Calculated properties

Calculations on LaNiO2 (P4/mmm) (-3% biaxial strain in the (100) plane) with DFT-PBEsol yield a DOS near EF (about ±0.2 eV) of 0.317 states/eV per atom, a Fermi-surface average of vF of 4.807 10⁵ m/s, a largest atomic spin magnetic moment of 0.000 μ_B, an E_strained − E_unstrained of 23.33 meV atom⁻¹ and a mean biaxial stress (tension positive) of -10.71 GPa.
Calculations on ScAl5N6 (P3m1) with DFT-HSE06 yield a computed minimum vertical band gap of 4.237 eV.
With HISS, we obtain for YCuP (P-6m2) a computed energy band gap of 0.00 eV.
With PBEsol+DMFT, we obtain for Sc2TiPd3 (P2/m) a computed energy band gap of 0.00 eV.
Calculations on Pb3ZnSe2Te2 (Amm2) with PET-OMAD-S (machine-learned potential) yield a Voigt–Reuss–Hill shear modulus of 16.75 GPa, a Hill-averaged Young's modulus of 43.81 GPa, a Poisson's ratio (Voigt–Reuss–Hill average) of 0.307, a longitudinal wave speed cL in a polycrystal of 2.815 km s⁻¹, a transverse sound velocity vt of the polycrystalline aggregate of 1.484 km s⁻¹ and a Debye temperature (elastic) of 159.0 K.
Calculations on Cs3NaMoWO8 (P3m1) (-1% biaxial strain in the (0001) plane) with DFT-HSE06 yield a computed energy band gap of 6.20 eV.
With DFT-PBEsol, we obtain for Ga2MoWO8F2 (P-4m2) (-1.6% uniaxial strain along [100]) a minimum optical phonon frequency ω_min at the Γ point (imaginary modes negative) of -83.19 cm⁻¹.
Calculations on V5MoSi2 (P-4m2) with r2SCAN+SOC (remark: doubtful: the average over energy may be far from the value at the Fermi level itself, and can even change the other way) yield a DOS near EF (about ±0.2 eV) of 1.157 states/eV per atom.
Calculations on HfPd (P4/nmm) with DFT-PBEsol (remark: without LO-TO splitting) yield a maximum zone-center phonon frequency (no LO-TO splitting) of 160 cm⁻¹.
With DFT-PBEsol, we obtain for AgFeI4 (I-4) (remark: not the ground state) an average volume per atom of 36.8 A^3/atom.
Calculations on Y5Mg (P-6m2) with MS1 yield an average volume per atom of 32.7 A^3/atom.
With OFR2, we obtain for SrAl2P2 (R-3m) a formation enthalpy of -0.80 eV/atom.
With PET-OMat-S (machine-learned potential), we obtain for Au2InAlS2Se2 (C2) a bulk modulus of 27 GPa.
Calculations on Be3ZnSe4 (P-43m) with WC (remark: doubtful: it includes the strain energy of another functional's geometry) yield a formation enthalpy of -0.76 eV/atom.
Calculations on Ba2Sr2As2O (I4/mmm) with DFT (LDA) yield a computed minimum vertical band gap of 0.440 eV.
Calculations on NiPdZn2As2 (P-4m2) (+1.5% uniaxial strain along [100]) with PET-OMat-S (machine-learned potential) yield an E_strained − E_unstrained of 0.846 meV atom⁻¹ and a stress along the uniaxial loading direction (positive for tension) of 1.118 GPa.
With DFT-r2SCAN, we obtain for TaNbWAg3 (Pm) an average distance from the Ag site to its first coordination shell of 2.992 Å.
Calculations on C15 ZrCo2 with MS2 yield a DOS near EF (about ±0.2 eV) of 1.244 states/eV per atom.
Calculations on Ga3Al2P3As2 (R3m) with DFT-r2SCAN yield a formation enthalpy of -0.57 eV/atom.
With PBEsol+U, we obtain for Gd3ZrO (P-4m2) a magnetic moment per atom of 0.00 μB per atom.
With WC, we obtain for ZrNiCuSi2 (I-4m2) a DOS near EF (about ±0.2 eV) of 0.279 states/eV per atom.
Experimentally, unstrained CaO (Fm-3m) has an optical gap of 6.9 eV (at an unstated temperature). With DD-RSH-CAM, we obtain for rock-salt CaO (Fm-3m) (+4.5% shear strain between [110] and [001]) a computed energy band gap of 6.90 eV.
Calculations on MoN (molybdenum mononitride) (P-62m) with DFT-PBEsol yield an out-of-plane (c-axis) ρλ product of 7.867 10⁻¹⁶ Ω m².
Calculations on Li2Cu2SeTe (P-6m2) with DFT-r2SCAN yield an average volume per atom of 18.6 A^3/atom.